First-principles data

r²SCAN run on Fe2Co3Al (space group #65) finished: crystal density = 7.64 g/cc, decomposition energy ΔEd (compound minus competing phases) = 16 meV per atom, cohesive energy of the solid = 4.84 eV/atom, DOS at the Fermi level = 0.17 per eV per atom
r²SCAN+rVV10 run on α-TiNBr (space group Pmmn) finished: volume per atom = 18 Å^3/atom; vs experimental value: volume 18.26 Å³/atom (diffraction)
r²SCAN run on NiAs-type BeTe (space group #194) finished: ratio of the second-largest to the largest principal plasma energy = 0.69, solar absorptivity of a planar surface = 57 %, light transmittance τv of a layer of thickness 200 nm under daylight illumination = 0.00 %, −ε1/ε2 at 555 nm = 0.00, reflectance R at λ = 555 nm = 55 %, reflectance contrast between polarisations at 555 nm = 12 points
HSE06 with spin-orbit coupling where it matters, at 300 K run on GeSe (space group P3m1) finished: n-type DOS effective mass md* at the HSE06 level = 0.77 mₑ
r²SCAN run on V2CCl2 (space group #164) (remark: only rough, in a semimetal) finished: ratio of the second-largest to the largest principal plasma energy = 1
r²SCAN run on ScTiH3 (space group #129) (remark: the magnetic order is undecided) finished: max. atomic moment = 0.22 Bohr magnetons, magnetic polarization J = 0.00 T, unsigned degree of spin polarisation at EF = 0.00 %, energy of the lowest non-ferromagnetic order relative to the ferromagnetic state = -2 meV per magnetic atom
r²SCAN+rVV10 run on As2S3 (space group #166) finished: rigidity modulus = 27 GPa, tensile modulus = 67 GPa; vs experimental value: As2S3 (amorphous): shear modulus 6 GPa; As2S3 (amorphous, glass): Young's modulus 16 GPa
r²SCAN+rVV10 run on PbGeTe2 (space group R3m) finished: lowest optic-mode frequency ω_opt,min = 31 cm⁻¹, highest zone-centre vibrational frequency including the LO shift = 153 cm⁻¹
HSE06 run on KLiLu2O4 (space group #164) finished: volume per atom = 15 Å^3/atom
r²SCAN, for the best-conducting or the mean polarisation run on CaLu3CO3 (space group #47) finished: lowest plasmon energy (best-conducting or mean polarization) = 1.91 eV
PBEsol run on Sn4As3Se (space group #139) finished: crystal density = 6.75 g/cc, decomposition energy ΔEd (compound minus competing phases) = 18 meV per atom, DOS at the Fermi level = 0.36 per eV per atom
HSE06 run on MgHgCd2Se4 (space group #121) finished: calculated min. direct gap = 1.61 eV
Boltzmann equation in r²SCAN+U run on Li2VO2Cl (space group #12), temperature: 300 finished: mean phonon Γ/ω (r2SCAN+U, 300 K) = 6.0 %, relative contribution of phonon coherences to the lattice thermal conductivity at 300 K (BTE, r2SCAN+U) = 11.68 %
r²SCAN run on CaCo2Si2 (space group #139), spin-orbit: if heavy finished: electrical resistivity due to phonon scattering at 300 K in the direction of highest conductivity (r²SCAN plus any spin-orbit coupling correction) = 8.44 μΩ·cm, ratio of worst-direction to best-direction resistivity in r2SCAN, after any SOC correction = 1.68, r2SCAN Ziman electron-phonon resistivity at 77 K, SOC-corrected where applicable = 1.06 μΩ·cm, phonon-limited TCR at 300 K (r2SCAN, including any SOC correction) = 0.406 % per K, r2SCAN Drude scattering time τ of electrons at 300 K, including any SOC correction = 24.9 fs, plasma frequency (r2SCAN, with any SOC correction) = 4.12 eV
strained cells' levels (r²SCAN, without spin-orbit coupling) run on MgNb4O10 (space group P1) finished: deformation potential constant for holes = 0.8 eV
r²SCAN+rVV10 run on Al4GeSe3S (space group #1), (001) facet finished: surface energy γ = 0.8 J/m2
HSE06 run on K3CuSn2Si2 (space group #59) finished: calculated band gap Eg = 1.0 eV
HSE06 run on GdLu3O6 (space group R3) (remark: the magnetic order is undecided) finished: net magnetic moment μ = 0.7 μB/atom
r²SCAN run on Cs5SnP3 (space group #14) finished: incompressibility = 17 GPa
r²SCANh run on KHI2 (space group P21/m) finished: calculated min. direct gap = 4.56 eV, calculated band gap with SOC = 4.39 eV, crystal density = 3.09 g/cc, decomposition energy ΔEd (compound minus competing phases) = 31 meV per atom
r²SCAN run on MnFe3Ga (space group #11) finished: calculated band gap Eg = 0.0 eV
an independent-particle absorption spectrum (r²SCAN, shifted to HSE06's gap) run on Ga8Ge2As8H9Cl8F (space group #156) finished: calculated optical absorption edge minus bandgap = 0.04 eV, birefringence Δn at 589 nm = 0.742, refractive index n (λ = 589 nm) = 2.59
r²SCAN run on ZrTi4InGaC3 (space group R3m) finished: rigidity modulus = 115 GPa, tensile modulus = 275 GPa
r²SCAN+rVV10 run on Ga4Sn (space group #166) finished: E_form = 0.1 eV/atom
HSE06 run on GeOCl2 (space group #33) finished: volume per atom = 32 Å^3/atom
PBEsol run on Ca2Th4P5 (space group #164), wavelength: 555, thickness: 200 finished: CIE a* = -3, CIELAB b* = -4, CIELAB chroma = 5, solar absorptivity of a planar surface = 56 %, light transmittance τv of a layer of thickness 200 nm under daylight illumination = 0.00 %, spectral width of the hyperbolic region = 0.00 eV
Meep, on r²SCAN+rVV10 run on Ta3W4GeSi13 (space group I4mm) finished: transmittance of the wire-grid polariser at a wavelength of 365 nm = 58 %
LDA run on Mg5In2Ga (space group #140), (321) facet finished: workfunction = 4.0 eV
Boltzmann equation in the hybrid HSE06, with Ta's mass set to 92.9 run on NaTaO2 (space group P63/mmc), temperature: 300, mass of: Ta, mass: 92.9 finished: orientationally averaged κph at T = 300 K from the BTE with HSE06 force constants and an artificial mass for one element = 34.63 W/mK, phonon thermal conductivity κph in the best heat-conducting direction at 300 K from HSE06 Boltzmann transport, with the mass of one atomic species altered = 47.62 W/mK, phonon thermal conductivity κph in the lowest-κ direction at 300 K, from the Boltzmann equation with the HSE06 hybrid functional and a modified mass for one element = 8.65 W/mK, κL,max/κL,min at 300 K (HSE06 phonon BTE, mass of one element altered) = 5.51, average κL without isotope scattering at 300 K (HSE06 BTE, one element's mass modified) = 34.65 W/mK, phonon ⟨Γ/ω⟩ at 300 K (HSE06, BTE, modified mass for one element) = 0.89 %
r²SCAN run on Be2NiO3 (space group #131), (201) facet, spin polarization neglected (remark: may be polar) finished: surface energy γ = 1.8 J/m2
DD-r²SCANH with spin-orbit coupling run on GaPO4 (space group #82) finished: smallest vertical gap relative to the band gap Eg, both from DD-r2SCANH = 0.37 eV
r²SCAN run on CaGaB3O7 (space group #67) finished: low-frequency dielectric constant = 12